La4Pd10In21 (C2/m): theory against experiment

Volume: experiment: 21.19 Å³/atom (diffraction) | calculated: DFT (r2SCAN) 21.75 Å³/atom